Computed values

Cs2MnS2 [Ibam], +1.5% uniaxial strain along [001], other dimensions held
functional: WC
maximum atom-resolved spin moment: 4.295 Bohr magnetons

CrKO2 [No. 12]
functional: LDA+U
maximum atom-resolved spin moment: 2.912 Bohr magnetons

Ni2CoSO6 [No. 146]
functional: AM05+U
maximum atom-resolved spin moment: 2.743 Bohr magnetons

rutile FeF2 [P42/mnm], +1% biaxial strain in the (001) plane
functional: PBE+D2
maximum atom-resolved spin moment: 3.328 Bohr magnetons
experiment: unstrained FeF2 (P42/mnm): ordered moment = 4.05 μB (for Fe, at a low temperature)

spinel Rh2CoO4, -2% biaxial strain in the (001) plane
functional: PBEsol
maximum atom-resolved spin moment: 2.267 Bohr magnetons
E(ε) − E(0): 7.514 meV/atom
mean in-plane stress σ∥ (positive = tensile): -5.433 GPa
experiment: Rh2CoO4 (Fd-3m): ordered moment = 3.11 μB (for Co, at 4 K, by neutron diffraction, on a powder)

CrInO3 [No. 33], spins ferromagnetic
functional: PBE+U
maximum atom-resolved spin moment: 2.995 Bohr magnetons
experiment: CrInO3 (Pnma): ordered moment = 2.5 μB (for Cr, 1.5 K, neutron powder diffraction)

CrGeTe3 [No. 148], on the lattice of CrSiTe3
functional: TASK
maximum atom-resolved spin moment: 3.283 Bohr magnetons
experiment: unstrained CrGeTe3 (layered van der Waals crystal, ferromagnetic, R-3): ordered moment = 3 μB (single crystal, for Cr, 10 K, magnetization)

Ni2InGaO5 [P63/mmc]
functional: r2SCAN
maximum atom-resolved spin moment: 1.630 Bohr magnetons

Fe4RuB2P [No. 140]
functional: PBE
maximum atom-resolved spin moment: 1.810 Bohr magnetons

Ni2Pd [No. 139], spins alternating (110) planes
functional: PBE
maximum atom-resolved spin moment: 0.342 Bohr magnetons
relative energy E_rel (FM-initialized state taken as zero): 61.12 meV per Ni atom

Na3SbFe2O6 [C2/m]
functional: PBE+U
maximum atom-resolved spin moment: 3.730 Bohr magnetons

FeLa2NaO6 [No. 148], -1% biaxial strain in the (11-20) plane
functional: PBEsol
maximum atom-resolved spin moment: 2.302 Bohr magnetons
E(ε) − E(0): 1.843 meV/atom
mean in-plane stress σ∥ (positive = tensile): -2.237 GPa

Cr2LaBaO6 [No. 31]
functional: r2SCAN
maximum atom-resolved spin moment: 2.440 Bohr magnetons

CrYKO4 [No. 57]
functional: PBE+U
maximum atom-resolved spin moment: 2.070 Bohr magnetons

Na2FeO2F [P-3m1]
functional: PBE+U
maximum atom-resolved spin moment: 4.280 Bohr magnetons

V2TiAgO6 [No. 8]
functional: rev-vdW-DF2
maximum atom-resolved spin moment: 1.344 Bohr magnetons

BiMn2Sb2O7 [No. 36]
functional: PBE+U
maximum atom-resolved spin moment: 4.410 Bohr magnetons

MnP-type FeP, +4.5% biaxial strain in the (001) plane
functional: PBE
maximum atom-resolved spin moment: 0.762 Bohr magnetons
experiment: unstrained FeP (MnP type, Pnma): ordered moment = 0.41 μB (for Fe, double-helix order)

MnSb2F12, sheet, +1.5% uniaxial strain in its plane, at right angles to a shortest lattice vector, other dimensions held
functional: PBEsol
maximum atom-resolved spin moment: 4.142 Bohr magnetons
E(ε) − E(0): 0.338 meV/atom
2D uniaxial stress σ (positive in tension): 0.425 N/m

CuK2F4 [No. 12], on the lattice of K2AgF4
functional: optB88-vdW
maximum atom-resolved spin moment: 0.686 Bohr magnetons

ilmenite-type MnSnO3 [R-3]
functional: PBE
maximum atom-resolved spin moment: 4.020 Bohr magnetons

MnLiO2 [No. 13]
functional: revPBE
maximum atom-resolved spin moment: 3.417 Bohr magnetons
experiment: MnLiO2 (Pmmn): ordered moment = 3.69 μB (for Mn, at 11 K, by neutron diffraction, on a powder)

KEuPd5Cu5 [Cmm2], +0.75% biaxial strain in the (001) plane
functional: RPBE+U
maximum atom-resolved spin moment: 6.705 Bohr magnetons

MnNiF4 [Cmmm], on the lattice of FeNiF4
functional: PBEsol
maximum atom-resolved spin moment: 4.079 Bohr magnetons